Calculated properties

Ag₃LiCl₄ [P4̄3m], -2% biaxial strain in the (001) plane; CHGNet 0.3.0 (machine-learned potential); atomic volume: 26.0 Å³/atom
paraelectric antimony sulfoiodide [Pnma], +1.2% uniaxial strain along [010]; rev-vdW-DF2; energy difference ΔE with respect to the unstrained lattice: 0.632 meV atom⁻¹; uniaxial tensile stress (negative in compression): 0.572 GPa
SnTiSr₂O₆ [I4/m]; rigid-ion Morse (force field) (remark: doubtful: this method may have relaxed the cell to another structure than the given one); lowest zone-center optical phonon frequency (negative if imaginary): 26.69 1/cm
Al₂GaInAsP₂Sb [Pm], +0.75% shear strain between [001] and [010]; MS2; harmonic mean of the directional hole effective masses: 0.230 m_0
PbSeO3 [P21/m], +1.6% biaxial strain in the (001) plane; DFT-LDA; atomic volume: 15.3 Å³/atom; vs measured: unstrained PbSeO3 (P21/m): volume 15.93 Å³/atom (diffraction)
chalcopyrite silver aluminum selenide; DFT (PBE); lowest zone-center optical phonon frequency (negative if imaginary): 29.06 1/cm
Pt₂GeSi [Pmc2₁], -1.6% uniaxial strain along [100]; DFT (PBEsol); atomic volume: 15.5 Å³/atom
Cd₄S₃Se [P3m1]; DFT (PBEsol); isotropic shear modulus μ (Hill approximation): 16.62 GPa; Hill-averaged Young's modulus: 45.56 GPa; elastic stiffness coefficient c11: 82.05 GPa; elastic stiffness coefficient c12: 49.81 GPa; elastic stiffness coefficient c13: 42.90 GPa
PbSi4C4Sn [P3m1]; DFT (PBEsol); average DOS within approximately ±0.2 eV of the Fermi level: 0.189 states/eV per atom
SnPbCl₄, free-standing 2D crystal, +4% uniaxial strain along a shortest lattice vector; HSE06@PBE; electron affinity χ: 4.15 eV
Pd₂Al₃ [P3̄m1], on the lattice of Al3Ni2; DFT (PBEsol); ρ0λ along c: 17.44 10⁻¹⁶ Ω m²
AgHgAsS3 [Cc], -1.5% biaxial strain in the (001) plane; r2SCAN meta-GGA; CBM effective mass: 0.78 m_0